Simulation summary

Within r2SCAN+D3(BJ)-ATM, an isolated sheet of PtSe4Sn in C2/m (thickness of 2 layers) is found to have a VBM depth below vacuum of 5.69 eV.
Within DFT (PBE), the (001) surface of AuKNa2O2 in Pnnm (5.9 Å thick film) is found to have a VBM depth below vacuum of 3.19 eV.
The (11-20) surface of wurtzite ZnTe in P63mc (6.4 Å film) was studied in DFT (PBE), where its VBM depth below vacuum equals 5.42 eV. Measurements on ZnTe (phase not stated) find an ionisation energy of 5.76 eV (photothreshold).
Within DFT (PBE), the (001) surface of galena (lead(II) sulfide) in Fm-3m (18.0 Å thick film) is found to have a VBM depth below vacuum of 4.49 eV. Experimentally, PbS (Fm-3m) has an ionisation energy of 5 eV (photoemission threshold).
Within DFT (PBEsol), the (111) surface of vacancy-ordered double perovskite rubidium hexachlorotitanate (5.7 Å thick film) is found to have a VBM depth below vacuum of 6.74 eV.
The (110) surface of c-boron arsenide (8.5 Å thick film) was studied in DFT-LDA, where its VBM depth below vacuum equals 5.33 eV.
The (010) surface of InN3Sc2 in Immm (9.1 Å thick film) was studied in DFT (PBEsol), where its VBM depth below vacuum equals 4.12 eV.
The (100) surface of KRbS3 in Cmc2_1 (7.4 Å thick film) was studied in DFT (PBEsol), where its VBM depth below vacuum equals 4.56 eV.
An isolated sheet of O4Pb3Sn was studied in DFT (PBE) (remark: doubtful), where its VBM depth below vacuum equals 5.00 eV.
Within RPBE, the (001) surface of anticotunnite sodium sulphide (8.3 Å thick film) is found to have a VBM depth below vacuum of 3.68 eV.
Within PBE+D3(BJ), a sheet of δ-GaSe in P63mc (1 layer) is found to have a VBM depth below vacuum of 5.83 eV. In the lab, GaSe (phase not stated) shows an ionisation energy of 5.4 eV.
The (010) surface of GeSiO4 in Pc (14.1 Å film) was studied in DFT (PBEsol), where its VBM depth below vacuum equals 7.96 eV.
An isolated sheet of CdCl4Mg in C2/m (thickness of 2 layers) was studied in PBE0, where its VBM depth below vacuum equals 9.25 eV.
The (0001) surface of rh-indium(III) oxide (4.9 Å thick film) was studied in HSE06@PBE, where its VBM depth below vacuum equals 6.68 eV. Experiment gives In2O3 (Ia-3) an ionisation energy of 8.15 eV.
Within rev-vdW-DF2, a slab model of the (001) surface of CaH4Rb2 (ca. 15 Å thick, outermost hydrogen exchanged for chlorine) is found to have a VBM depth below vacuum of 5.45 eV.
Within HSE06@PBE, the (100) surface of Al3As2Bi in I-4m2 (10.4 Å thick film) is found to have a VBM depth below vacuum of 4.85 eV.
A sheet of ZnWO4 in C2/c (2 layers) was studied in optB86b-vdW, where its VBM depth below vacuum equals 7.78 eV.
An isolated sheet of tungsten disulphide (WS2) in P6_3/mmc (thickness of 4 layers) was studied in PBE+D3(BJ), where its VBM depth below vacuum equals 5.08 eV. Experiment gives WS2 (R3m) an ionisation energy of 5.74 eV (film, 1 layer).
The (10-10) surface of In3AlGa2N6 in P31m (10.1 Å film) was studied in DFT (r2SCAN), where its VBM depth below vacuum equals 5.56 eV.
An isolated sheet of BrPPt2 in R3m (thickness of 3 layers) was studied in PBE+rVV10L (remark: doubtful), where its VBM depth below vacuum equals 5.51 eV.
Within DFT (PBE), a sheet of BN in P-6m2 (1 layer) is found to have a VBM depth below vacuum of 5.75 eV.
Within DFT-LDA, the (010) surface of CaHfRb2Se4 in C2/m (10.1 Å thick film) is found to have a VBM depth below vacuum of 3.98 eV.
Within HSEsol, the (11-20) surface of As2In3P in P3m1 (6.4 Å thick film) is found to have a VBM depth below vacuum of 5.45 eV.
The (110) surface of rutile titania (12.9 Å thick film) was studied in DFT-LDA, where its VBM depth below vacuum equals 7.70 eV. When it is measured, the ionisation energy is 8.2 eV ((110) face).